We ran r2SCAN+D3(BJ) on NbMoSi4 in C2/m (at 6 GPa) and found that its mean atomic volume is 13 Å³ per atom.
We ran rVV10 on Ga2NiRhSr in I-4m2, no. 119 and found that its mean atomic volume is 19 Å³ per atom.
We ran MS-PBEl on Nb2Ni in I4/mcm and found that its mean atomic volume is 15 Å³ per atom.
When PtZr3Se8 in P-3m1, no. 164 (at 1.5 gigapascals) is calculated with rVV10, the mean atomic volume is 24 Å³ per atom.
When In4CuNi in P4/mmm, no. 123 is calculated with PET-OMat-S (machine-learned potential), the mean atomic volume is 21 Å³ per atom.
We ran r²SCAN on VBa2O4 in I4/mmm, no. 139 (under biaxial strain of +3% in the (100) plane) and found that its mean atomic volume is 16 Å³ per atom.
When Ti2CuAl3 in R-3m (+0.75% biaxial strain in the (11-20) plane) is calculated with r²SCAN, the mean atomic volume is 15 Å³ per atom.
When MgS2 in Pnnm, no. 58 is calculated with DFT-LDA, the mean atomic volume is 19 Å³ per atom.
We ran HSE on Ga2NbZrSb2 in P4mm, no. 99 and found that its mean atomic volume is 20 Å³ per atom.
We ran PET-MAD-S 1.6 (machine-learned potential) on CuAuPtHf in I-4m2, no. 119 and found that its mean atomic volume is 16 Å³ per atom.
When VBaN3 in Cmcm, no. 63 (at 4 gigapascals) is calculated with N12, the mean atomic volume is 15 Å³ per atom.
We ran PET-OMAD-S (machine-learned potential) on orthorhombic CaF2 and found that its mean atomic volume is 12 Å³ per atom. Measurements on CaF2 (Fm-3m) find a volume of 13.59 Å³/atom (diffraction).
We ran r²SCAN on KI2 in P-1, no. 2 and found that its mean atomic volume is 48 Å³ per atom.
When GaMg3N3 in P4/mmm, no. 123 is calculated with HSE, the mean atomic volume is 12 Å³ per atom.
We ran MS0 on PdSi2 in Fm-3m, no. 225 and found that its mean atomic volume is 16 Å³ per atom.
When AlGa3N4 in P-43m, no. 215 is calculated with r²SCAN, the mean atomic volume is 11 Å³ per atom.
We ran DFT-LDA on Zr4Si4Se3S in I4mm, no. 107 and found that its mean atomic volume is 17 Å³ per atom.
When ZnHfO3 in R-3 is calculated with HSE, the mean atomic volume is 12 Å³ per atom.
When γ′-AlCo3 is calculated with r2SCAN+rVV10, the mean atomic volume is 11 Å³ per atom.
When Nb2ZrHf3N6 in P-6m2, no. 187 is calculated with r²SCAN, the mean atomic volume is 11 Å³ per atom.
When AgCa3 in P-6m2, no. 187 is calculated with r2SCAN+D3(BJ), the mean atomic volume is 35 Å³ per atom.
When Zn4SSe2Te in I-42m, no. 121 ([001] axis strained uniaxially by -3%) is calculated with GGA-PBEsol, the mean atomic volume is 23 Å³ per atom.
When GaAlIn2As2Sb2 in Pm, no. 6 (under biaxial strain of +1.5% in the (001) plane) is calculated with PET-OMAD-S (machine-learned potential), the mean atomic volume is 29 Å³ per atom.
We ran GGA-PBEsol on Ga3InPSb3 in P3m1, no. 156 ([1-100] axis strained uniaxially by -2%) and found that its mean atomic volume is 28 Å³ per atom.
We ran r²SCAN on AlGa2As3 in I-4m2, no. 119 (at 1.5 gigapascals) and found that its mean atomic volume is 22 Å³ per atom.
We ran r2SCAN+D3(BJ)-ATM on AlIn3AsSb3 in Pm, no. 6 and found that its mean atomic volume is 32 Å³ per atom.
We ran r²SCAN on Ag3Zr2 in P4/nmm, no. 129 (under biaxial strain of +2% in the (100) plane) and found that its mean atomic volume is 19 Å³ per atom.
We ran SevenNet-0 (machine-learned potential) on Zr2AlN in C2/m and found that its mean atomic volume is 17 Å³ per atom.
We ran HSE06+D3(BJ) on SnZrHfSe6 in P312, no. 149 (under biaxial strain of -0.5% in the (0001) plane) and found that its mean atomic volume is 24 Å³ per atom.
When Li2CsP in R-3m, no. 166 is calculated with GGA-PBEsol, the mean atomic volume is 25 Å³ per atom.
We ran GFN1-xTB (tight binding) on SnSi4 in R-3m, no. 166 and found that its mean atomic volume is 24 Å³ per atom.
When LaZn2S3 in P-3m1, no. 164 is calculated with GGA-PBEsol, the mean atomic volume is 19 Å³ per atom.